Formula	Space group	System	Method	Remark	Result	measured
LaMnCoP2	No. 22	-	SOGGA	-	density of states within about 0.4 eV of the Fermi level 0.703 states/eV per atom	-
MgCdGe	F-43m	+0.75% uniaxial strain along [111]	DFT-LDA	-	energy relative to the unstrained cell 0.196 meV/atom; uniaxial stress, positive in tension 0.384 GPa	-
Cs3RbO2	P-4m2	-	SevenNet-l3i5 (machine-learned potential)	without LO-TO splitting	highest zone-center phonon 223 cm-1	-
InAl4N4As	No. 82	-	PET-OMAD-S+D3(BJ) (machine-learned potential)	-	volume 13.0 Å³/atom	-
CoNi3Si4	No. 146	+1% biaxial strain in the (11-20) plane	r²SCAN	-	volume 11.0 Å³/atom	-
HfPdSi	Pnma	-	PET-MAD-S 1.6 (machine-learned potential)	-	formation energy -0.98 eV/atom	-
SnPb2STe2	No. 164	-	DFT-LDA	-	hole mass (harmonic mean over directions) 0.096 m_e	-
BaCuSF	No. 129	-	GGA-PBEsol	-	lowest optical phonon at the zone centre (negative if imaginary) 54.33 cm⁻¹; mean electronic relative permittivity 5.790; long-wavelength refractive index (mean over directions) 2.406	-
WNi2	C2/m	-	HSE	-	density of states within about 0.2 eV of the Fermi level 0.505 states/eV per atom; shear modulus (Hill average) 101.3 GPa; Young's modulus (Hill average) 269.8 GPa; Poisson's ratio (Hill average) 0.332; longitudinal speed of sound in a polycrystal 5.406 km/s; transverse speed of sound in a polycrystal 2.712 km/s	-
CaAgBi	No. 129	-	GGA-PBEsol	-	bulk modulus 48 GPa	-
La12Pb3Al	No. 123	-	HSE	-	density of states within about 0.4 eV of the Fermi level 1.020 states/eV per atom	-
Ti2CSn MAX phase	-	-	r²SCAN	-	density 6.301 g/cm³; mean distance to the nearest neighbour 2.344 Å; lattice constant a 3.169 Å; lattice constant c 13.72 Å; mean distance from the Sn site to its 12 nearest neighbours 3.061 Å	density 6.36 g/cm³ (211 MAX phase, theoretical density from lattice parameters), a = 3.164, c = 13.69 Å (211 MAX phase, hexagonal, powder, 300 K, synchrotron XRD)
Ni2BiSbO8	No. 44	-	HSE	-	volume 11.1 Å³/atom	-
CaFe2Si2	I4/mmm	-	DFT-LDA	-	magnetic moment 0.00 μB/atom	-
CoRhNiAg	Cmm2	-	GGA-PBEsol	-	formation energy 0.34 eV/atom	-
PrRhNiSnSb	No. 129	-	WC	-	density of states within about 0.2 eV of the Fermi level 3.494 states/eV per atom; spin polarisation near the Fermi level 82.88 %; largest spin moment on one atom 2.045 μB	-
AlSiTe3	No. 12	-	HSE06+D3(BJ)	-	calculated smallest direct gap 1.798 eV	-
CoCuAl	No. 107	at 8 GPa	GGA-PBEsol	-	volume 11.0 Å³/atom	-
Na2PtC6N6	No. 162	-	HSE	doubtful	hole mass (harmonic mean over directions) 3.011 m_e	-
NaIF6	No. 166	-	HSEsol	-	calculated band gap 4.95 eV	-
W4Mo3	I4/mmm	-	LDA (VWN)	doubtful	density of states within about 0.2 eV of the Fermi level 0.504 states/eV per atom	-
α-AgGaO2	-	+0.8% uniaxial strain along [0001]	r²SCAN	-	electron effective mass 0.34 m_e	-
LiYbAg2P2	No. 164	-	PET-OMat-S (machine-learned potential)	-	volume 17.3 Å³/atom	-
CsInMo2O8	No. 164	-2.4% uniaxial strain along [11-20]	r²SCAN	-	calculated smallest direct gap 4.513 eV	-